CsFeI4 (space group I-4); DFT (r2SCAN); V/N: 46 Å³ per atom; vs observed: CsFeI4 (P21/c): volume 43.56 Å³/atom (diffraction)
RbSrAs (space group F-43m); hybrid DFT (HSE06); calculated bandgap energy: 1.4 eV
Cs₃AgPb₉ (space group P6̄2m); DFT (r2SCAN); enthalpy of formation: -0.2 eV per atom
ordered Ba₀.₅Ca₀.₅F₂ (space group Cmc2₁); DFT (r2SCAN) (remark: without LO-TO splitting); ω_max(Γ): 437 cm⁻¹
LiNiPdGe (space group Pnma); DFT (r2SCAN); D_calc: 8.17 g/cc; ΔE vs. competing phases: 47 meV/atom; atomization energy per atom: 3.98 eV per atom; DOS(EF): 0.49 per eV per atom
BaAcTe₂ (space group P4/mmm); r²SCAN+rVV10; enthalpy of formation: -1.9 eV per atom
ThBe₂C₂ (space group P3̄m1); HSE06+D3; low-frequency dielectric constant: 36
Zn2(Se2O4)(SeO3) (space group P1); r²SCAN+rVV10; D_calc: 4.33 g/cc; atomization energy per atom: 3.67 eV per atom
t-ZrO₂; r²SCAN, with polar phonons by Feynman's polaron; electron large-polaron effective mass: 1.419 m_e
Y₂MgSi₂ (space group P4/mbm); DFT (r2SCAN); spin polarization of the current (negative for minority spin): 0.0 %; smallest unscreened plasma frequency for any polarisation direction: 2.37 eV; max. eigenvalue of the ωp tensor: 3.26 eV; product of bulk resistivity and electron mean free path: 33.1 10⁻¹⁶ Ω m²; ρλ along the best axis: 21.7 10⁻¹⁶ Ω m²; (ρλ)_max (worst axis): 45.1 10⁻¹⁶ Ω m²
BaPt₄Sb₁₂ (space group Im3̄); DFT (r2SCAN); V/N: 26 Å³ per atom
Sc₂Se₃ (space group R3̄m); DFT (r2SCAN); calculated bandgap energy: 1.6 eV; vs observed: Sc2Se3 (Fddd): band gap 2.13 eV
LaInSb₂ (space group P4/nmm); DFT (r2SCAN); enthalpy of formation: -0.7 eV per atom
MoB₂O₆ (space group Cm); r²SCAN+rVV10; D_calc: 3.20 g/cc; ΔE vs. competing phases: 63 meV/atom; atomization energy per atom: 6.27 eV per atom
Ir₂MnSi (space group Fm3̄m); DFT-PBE; net spin moment: 1.2 μB per atom
CdCN₂ (space group P6₃/mmc); DFT (r2SCAN); D_calc: 4.79 g/cc; ΔE vs. competing phases: 8 meV/atom; atomization energy per atom: 4.58 eV per atom